[PET-OMAD-S (machine-learned potential)] tetragonal Zn2Hg2BeSe5 in I-4m2: bulk modulus = 60 GPa
[vdW-DF2] Cs2TiCl4Br2 in C2/m: bulk modulus = 17 GPa
[PBEsol] monoclinic Te2SeSO8 in Cm, under biaxial strain of +2% in the (010) plane (remark: without LO-TO splitting): highest zone-center phonon frequency = 937 cm⁻¹
[PET-MAD-S 1.6 (machine-learned potential)] Mo6BGe2 in P-31m: formation energy = 0.26 eV per atom
[r2SCAN] monoclinic AlGa2InAs4 in Cm: lowest optical phonon at the zone centre (negative if imaginary) = 54.48 cm⁻¹
[PBEsol] hexagonal Al3AgY3Ge2 in P-62m (remark: without LO-TO splitting): highest zone-center phonon frequency = 294 cm⁻¹
[HSE06] orthorhombic Ta3N5 in Cmcm, under biaxial strain of +1.5% in the (010) plane: theoretical band gap = 2.03 eV
[PET-OMAD-S (machine-learned potential)] orthorhombic WRuCN in Pmn21 (remark: doubtful: the cell is unstable against strain in DFT): shear modulus (Hill average) = 94.25 GPa, Young's modulus (Hill average) = 256.3 GPa, Poisson's ratio (Hill average) = 0.359, longitudinal speed of sound in a polycrystal = 5.816 km/s, transverse speed of sound in a polycrystal = 2.724 km/s, elastic Debye temperature = 421.5 K
[r2SCAN] tetragonal Al4GaN2Sb3 in I-4m2: lowest optical phonon at the zone centre (negative if imaginary) = 42.34 cm⁻¹
[HSE06] cubic Mg3AsCl3 in Pm-3m: theoretical band gap = 3.09 eV
[HSE06] orthorhombic Bi2SiO5 in Cmc21: formation energy = -1.83 eV per atom
[r2SCAN] trigonal GaInScN3 in P3m1, +1.5% [0001] uniaxial strain: energy relative to the unstrained cell = 2.896 meV/atom, uniaxial stress, positive in tension = 5.749 GPa
[rVV10] trigonal CdPb2I6 in P-31m: bulk modulus = 17 GPa
[r2SCAN] orthorhombic Cu2Co2NiTa in Imm2: theoretical band gap = 0.00 eV
[PET-MAD-S 1.6 (machine-learned potential)] rhombohedral Zn3Ir2 in R-3m: formation energy = -0.17 eV per atom
[r2SCAN] rhombohedral GaAgSe2 in R-3m: volume = 20.3 Å³ per atom [experiment: GaAgSe2 (I-42d): volume = 24.26 Å³/atom (diffraction)]